{"compound": "CuClBr", "space_group": "#8", "system": "free-standing 2D crystal, 3 layers thick", "method": "PBE+D3(BJ)", "average DOS within approximately ±0.2 eV of the Fermi level [states/eV per atom]": 0.779}
{"compound": "InGaO3", "space_group": "R32", "system": "neutral O vacancy (next to 2 Ga and 2 In), 40-atom cell", "method": "DFT (PBEsol)", "average outward displacement of the defect's nearest neighbors [Å]": -0.084, "largest atomic shift in the host crystal [Å]": 0.336}
{"compound": "ordered HfSn₀.₂₅Ge₀.₂₅Si₀.₅O₄", "space_group": "#115", "method": "MACE-MPA-0 (machine-learned potential)", "bulk modulus B0 [GPa]": 202}
{"compound": "fcc Ni (111)", "system": "12.2 Å thick film", "method": "DFT-LDA", "vacuum work function [eV]": 5.45, "measured": "work function 5.36 eV (fcc, (111) face)"}
{"compound": "GaAl3N4", "space_group": "P3m1", "system": "(11-20) surface, 4.7 Å film", "method": "DFT (PBEsol)", "specific surface energy [J m-2]": 2.35}
{"compound": "ordered RhSi₀.₅Ge₀.₅ (010)", "space_group": "#26", "system": "12.9 Å thick film", "method": "DFT (PBEsol)", "average distance from each atom to its closest neighbor [Å]": 2.369, "slab thickness between the outermost nuclei [Å]": 11.78, "shortest interatomic distance d_min [Å]": 2.268}
{"compound": "SrAg2Hg", "space_group": "Cmcm", "system": "(001) surface, 3.8 Å film", "method": "DFT (PBE)", "specific surface energy [J m-2]": 0.64}
{"compound": "α-cristobalite SiO₂", "space_group": "#92", "system": "neutral Va_O, Si-rich case, periodic cell with 24 atoms", "method": "rVV10", "remark": "doubtful: it includes the strain energy of another functional's geometry", "E_form [eV]": 0.91}
{"compound": "WSSe", "space_group": "#160", "system": "free-standing 2D crystal, 3 layers thick", "method": "PBE+D3(BJ)", "cleavage energy Ecl [J m-2]": 0.65}
{"compound": "ordered Ta₀.₇₅Nb₀.₂₅N", "space_group": "#6", "system": "Zr_Ta (site 1 of 3), 8.33% Zr-doped", "method": "DFT (PBE)", "average DOS within approximately ±0.4 eV of the Fermi level [states/eV per atom]": 0.316}
{"compound": "cubic Ti₂C", "method": "revTPSS", "average DOS within approximately ±0.4 eV of the Fermi level [states/eV per atom]": 0.523}
{"compound": "Zn2C", "space_group": "P42/mnm", "system": "(001) surface, 6.6 Å film", "method": "PBEsol+D3(BJ)", "remark": "doubtful: it includes the strain energy of another functional's geometry", "specific surface energy [J m-2]": 1.90}